Computed values

When BaCa₂S₃ (Immm) is calculated with PET-OMAD-S (machine-learned potential), the min. optical phonon freq. at Γ (imag. as negative) is -51.93 cm-1.
When wurtzite zinc(II) oxide (P6₃mc) (ε_[11̄00] = -1%, uniaxial) is calculated with optB88-vdW, the min. optical phonon freq. at Γ (imag. as negative) is 92.47 cm-1.
When Zn₄SSe₂Te (I4̄2m) is calculated with PET-MAD-S 1.6+D3(BJ) (machine-learned potential), the min. optical phonon freq. at Γ (imag. as negative) is 70.84 cm-1, the average κ_L at 300 K is 14.61 W/(m K), the phonon thermal conductivity perpendicular to the c-axis at 300 K is 14.77 W/(m K), the κ_ph ∥ c at 300 K is 14.30 W/(m K) and the lattice thermal conductivity (κ_xx + κ_yy + κ_zz)/3 at 300 K with one isotope per element is 15.31 W/(m K).
We ran PBEsol on HgZnSeS (Cc) (+1.2% uniaxial strain along [010]) and found that its min. optical phonon freq. at Γ (imag. as negative) is 33.54 cm-1.
When zinc-blende cadmium telluride ((110)-plane biaxial strain: +2%) is calculated with r2SCAN, the min. optical phonon freq. at Γ (imag. as negative) is 128.2 cm-1, the average κ_L at 300 K is 5.875 W/(m K) and the lattice thermal conductivity (κ_xx + κ_yy + κ_zz)/3 at 300 K with one isotope per element is 5.978 W/(m K). Experiment gives unstrained CdTe (F-43m) a thermal conductivity of 7.5 W/(m K) (300 K).
We ran PET-OMAD-S (machine-learned potential) on CaZnAgSi2 (I-4m2) and found that its min. optical phonon freq. at Γ (imag. as negative) is 85.40 cm-1.
When W₂TiMoTe₈ (P6̄m2) is calculated with r2SCAN+rVV10, the min. optical phonon freq. at Γ (imag. as negative) is 14.06 cm-1.
We ran PBEsol on BaMgCu (P-6m2) and found that its min. optical phonon freq. at Γ (imag. as negative) is 71.79 cm-1.